r²SCAN+U run on MnPb2TeO6 (space group C2/m, No. 12) finished: density = 8.63 g/cm3, energy relative to competing phases = 9 meV atom⁻¹; vs experiment: MnPb2TeO6 (cubic, Fm-3m): density 8.643 g/cm³ (single crystal, X-ray density)
r²SCAN run on α-Na2CO3 finished: mean atomic volume = 12.0 A^3/atom; vs experiment: Na2CO3 (C2/m): volume 11.56 Å³/atom (295 K, diffraction)
r²SCAN+rVV10 run on CdCN2 (space group R-3m, No. 166) finished: density = 4.85 g/cm3, energy relative to competing phases = -27 meV atom⁻¹, E_coh = 4.71 eV/atom
HSE run on BeNa2O2 (space group Ibam, No. 72) finished: theoretical band gap = 5.48 eV
r²SCAN run on MgMoAl4 (space group F-43m) finished: mean atomic volume = 15.8 A^3/atom
r²SCAN run on CrTiBN (space group Cmcm, No. 63) finished: density = 5.85 g/cm3, energy relative to competing phases = -36 meV atom⁻¹, E_coh = 6.01 eV/atom, DOS at E_F = 0.28 per eV per atom
r²SCAN run on AgLi4SbS4 (space group P21/m, No. 11) finished: density = 3.33 g/cm3, energy relative to competing phases = 50 meV atom⁻¹, E_coh = 3.32 eV/atom
r²SCAN run on nitratine (NaNO3) (space group R-3c) finished: theoretical band gap = 3.65 eV
r²SCAN+rVV10 run on Fe2MgO4 (space group Cmcm, No. 63) finished: net magnetic moment μ = 0.00 μB per atom; vs experiment: Fe2MgO4 (spinel, Fd-3m): saturation moment per atom 0.157 μB (0 K)
HSEsol run on BaSr4O5 (space group C2/m) finished: theoretical min. direct gap = 4.30 eV, density = 5.42 g/cm3, energy relative to competing phases = 16 meV atom⁻¹
r²SCAN run on ReAgBa2O6 (space group C2/m, No. 12) finished: net magnetic moment μ = 0.00 μB per atom
r²SCAN run on IrLaGe2Si (space group Imm2, No. 44) finished: enthalpy of formation = -0.81 eV/atom